DFT results

vdW-DF predicts that cubic Ag₆AsPO₈ (P23, no. 195) has a V/N of 15.3 Å^3/atom.

In experiments on unstrained HfO2 (phase not stated), the smallest direct gap is 5.9 eV. HSE06@PBE predicts that tetragonal HfO₂ (+4.5% biaxial strain in the (001) plane) has a calculated min. direct gap of 5.721 eV.

Experiment gives CrSb2 (marcasite/loellingite type, Pnnm) an ordered moment of 1.94 μB (for Cr, 4 K, neutron diffraction). DFT (PBEsol) predicts that CuAl2-type CrSb2 (I4/mcm) (spins ferromagnetic) has a N(E) within ~0.4 eV of EF of 0.674 states/eV per atom, a spin polarization ratio near the Fermi energy of 18.96 % and a largest local magnetic moment (spin contribution) of 1.983 Bohr magnetons.

PBEsol+D3(BJ) gives rhombohedral Bi₂Te₂S (R3̄m, no. 166) a lowest ω_opt(Γ) (< 0 if imaginary) of 46.53 cm^-1.

HSE06 hybrid DFT gives BaSr2TiWO8 (R3m) a calculated bandgap of 4.86 eV.

PET-OMat-S (machine-learned potential) predicts that cubic cesium gold indium bromide (Cs₂AuInBr₆) (Fm3̄m, no. 225) has a V/N of 35.0 Å^3/atom.

optB88-vdW predicts that trigonal ordered Hf₀.₅Ti₀.₅SSe (P3m1, no. 156) (on the lattice of HfZrS2Se2) has a calculated min. direct gap of 0.324 eV.

DFT (PBE) gives orthorhombic ruthenium iridium niobium oxide (RuIr₂NbO₈) (Cmm2, no. 35) (+1.6% uniaxial strain along [001]) a longest Ru bond length in the first coordination shell of 2.027 Å and an average transverse strain of -0.634 %.

HSE06 hybrid DFT predicts that BeSc3PS4 (P-43m) has a calculated bandgap of 2.12 eV.

rev-vdW-DF2 gives trigonal PbGeCO (P3m1, no. 156) (remark: doubtful: the cell is unstable against strain in DFT) a stiffness matrix element C11 of 197.2 GPa, a stiffness matrix element C12 of 53.41 GPa, a stiffness matrix element C13 of 17.08 GPa, a stiffness matrix element C33 of 69.19 GPa and a stiffness matrix element C44 of -179.3 GPa.

HSE06@PBE predicts that CaPbHf2O6 (Amm2) (at 10 GPa) has a calculated min. direct gap of 4.096 eV.

In the lab, Rb2MnTe2 (Ibam) shows a = 7.667, b = 14.571, c = 6.996 Å (diffraction, on the paper's own axes). DFT (PBEsol) gives orthorhombic rubidium manganese telluride (Rb₂MnTe₂) (Ibam, no. 72) (at 8 GPa) a lattice parameter a of 7.002 Å, a cell length b of 13.30 Å, a c-axis lattice parameter of 6.439 Å, a density ρ of 5.330 g/cc, an average distance from each atom to its closest neighbor of 2.881 Å and a shortest bond length from Te to its first coordination sphere of 2.617 Å.

MACE-MPA-0 (machine-learned potential) predicts that Au2AgIn3Sn6 (Cm) (remark: without LO-TO splitting) has a highest optical phonon frequency at Γ of 126 cm^-1.

MACE-MPA-0 (machine-learned potential) gives Ba2ZrPbO6 (Fm-3m) an incompressibility of 130 GPa.

DFT (PBEsol) predicts that monoclinic ordered In₀.₇₅Al₀.₂₅As (Cm, no. 8) has a lattice parameter a of 14.00 Å, a cell length b of 4.228 Å, a c-axis lattice parameter of 7.314 Å, a density ρ of 5.228 g/cc, an average distance from each atom to its closest neighbor of 2.542 Å and a ∠(a, c) of the conventional cell of 100.0 deg.

PET-OMat-S (machine-learned potential) gives cubic thallium indium vanadium fluoride (Tl₂InVF₆) (Fm3̄m, no. 225) a lowest ω_opt(Γ) (< 0 if imaginary) of -75.76 cm^-1.

DFT (PBEsol) predicts that cubic PbCsBr₃ (Pm3̄m, no. 221) has a Poisson's ratio νH in the Hill approximation of 0.322, a polycrystalline P-wave velocity of 2.650 km s⁻¹, a transverse elastic wave velocity in the polycrystal of 1.357 km s⁻¹ and a Debye temperature from elastic constants of 131.7 K.

DFT (PBEsol) predicts that RbZn4As3 (P4/mmm) (-1.6% uniaxial strain along [110]) has a strain energy per atom of 0.761 meV atom⁻¹ and a uniaxial stress σ (positive in tension) of -0.660 GPa.

HSE06@PBE predicts that a sheet of thallium oxide (Tl₄O₃) (+1% biaxial strain in its plane) has a conduction band minimum below the vacuum level of 3.53 eV.

DFT (PBE) gives cubic intermetallic FeIrPt₂ (Fm3̄m, no. 225) (on the lattice of FeIrNi2) an average distance from each atom to its closest neighbor of 2.483 Å and a ⟨dNN⟩ (Pt site, 8-fold coordination) of 2.483 Å.

RPBE gives cubic nickel silicide (NiSi) (F4̄3m, no. 216) (remark: doubtful: it includes the strain energy of another functional's geometry) a structural energy difference relative to the Pnma form of 771.1 meV atom⁻¹.

DFT (PBEsol) gives monoclinic Si₂CGe (Cm, no. 8) (-2% biaxial strain in the (010) plane) a strain energy per atom of 8.212 meV atom⁻¹ and a half-trace of the in-plane stress tensor (compression negative) of -4.095 GPa.

DFT-LDA predicts that rhombohedral NaSH (R3m, no. 160) has a structural energy difference relative to the Pbcm form of 6.97 meV atom⁻¹.

SevenNet-l3i5 (machine-learned potential) predicts that monoclinic magnesium tin oxide (MgSn₃O₄) (Cm, no. 8) has a Hill-averaged shear modulus GH of 15.84 GPa, an aggregate Young's modulus Y (VRH) of 39.55 GPa, a Poisson's ratio νH in the Hill approximation of 0.248, a polycrystalline P-wave velocity of 3.051 km s⁻¹, a transverse elastic wave velocity in the polycrystal of 1.766 km s⁻¹ and a Debye temperature from elastic constants of 222.0 K.

DFT-LDA gives FeSi-type CoGe (at 8 GPa) a V/N of 11.3 Å^3/atom.

DFT (PBEsol) gives InGaAsN (I212121) a V/N of 18.4 Å^3/atom.

DFT (PBE) gives defect chalcopyrite Ga₂ZnSe₄ (I4̄, no. 82) (+2% biaxial strain in the (001) plane, other dimensions held) an electron effective mass m* of 0.14 m0.

AM05+U gives monoclinic GaCuSSe (Cc, no. 9) (+2.4% biaxial strain in the (100) plane, other dimensions held) a directionally averaged hole effective mass (harmonic mean) of 0.314 m0, a strain energy per atom of 11.18 meV atom⁻¹ and a half-trace of the in-plane stress tensor (compression negative) of 3.600 GPa.

Experiment gives unstrained MgO (Fm-3m) a volume of 9.34 Å³/atom (diffraction). PET-OMAD-S (machine-learned potential) predicts that magnesium oxide (MgO) (+1.2% biaxial strain in the (111) plane) has a V/N of 9.6 Å^3/atom.

r2SCAN meta-GGA gives orthorhombic Zr₂NTe (Pmm2, no. 25) (+3% biaxial strain in the (100) plane, other dimensions held) a N(E) within ~0.2 eV of EF of 0.584 states/eV per atom.

DFT-LDA predicts that Cd2Si2P3I3 (Cm) has a V/N of 23.8 Å^3/atom.

When LiAlO2 (P41212) is measured, the volume is 10.52 Å³/atom (diffraction). SevenNet-l3i5 (machine-learned potential) gives LiAlO2 (Cmmm) a V/N of 10.8 Å^3/atom.